Calculated properties

| Formula | Symmetry | System | expt. | Theory | Remark | Result |
|---|---|---|---|---|---|---|
| NbPdAg | I4mm | lattice fixed to that of ZrPdAg | - | rMS-RPBEl | - | average electron speed at the Fermi level 1.594 10⁵ m/s |
| NiFe₃O₆ | Cmmm | - | - | r²SCAN | not the ground state; doubtful | volume 9.4 Å3/atom |
| Sn₂Ta₂SSe₇ | P3m1 | +1.6% (0001) biaxial strain | - | r²SCAN+D3(BJ) | - | lattice parameter a 3.706 Å; c-axis lattice parameter 24.57 Å; ρ 6.728 g/cm3; average nearest-neighbor distance 2.641 Å; d_min(Se–first shell) 2.635 Å; maximum first-shell bond length around selenium 2.681 Å |
| NbCu₂ | Immm | - | - | r²SCAN | - | volume 13.7 Å3/atom |
| Cd₃Mg₂Te₅ | R3m | +2.4% (0001) biaxial strain | - | PBEsol | - | electron effective mass 0.09 m0 |
| CoNiSn | F-43m | - | - | PBEsol+DMFT | not the ground state | largest persistent d-electron local moment in the paramagnet 1.063 μB; max. instantaneous d moment 1.661 μB; quasiparticle mass renormalisation 2.472 |
| NbRu₄Al₃ | P4/mmm | - | - | HISS | without LO-TO splitting | top zone-centre optical mode 387 cm^-1 |
| MnFe5Tl4 | P4/mmm | - | - | PBEsol | - | density of states N(E) averaged over approximately EF ± 0.2 eV 1.014 states/eV per atom; spin polarization P close to the Fermi level -41.22 %; highest spin magnetic moment among all atomic sites 2.502 μB |
| LaCuF4 | P4/mmm | - | - | PBEsol | - | calculated band gap 0.72 eV |
| CrPt₄ | I4/m | - | - | SevenNet-l3i5 (machine-learned potential) | not the ground state | C44 84.12 GPa; Hill-averaged Poisson ratio 0.365; longitudinal sound speed in the polycrystalline material 3.983 km s⁻¹; transverse elastic wave velocity in the polycrystal 1.835 km s⁻¹; ΘD (elastic) 249.0 K |
| SrMg₅Ge₂O | Cm | lattice fixed to that of SrMg₅Sn₂O | - | r²SCAN | - | density of states N(E) averaged over approximately EF ± 0.2 eV 0.229 states/eV per atom |
| fcc Ir | Fm-3m | - | volume 14.15 Å³/atom (diffraction) | MACE-MPA-0 (machine-learned potential) | - | volume 14.3 Å3/atom |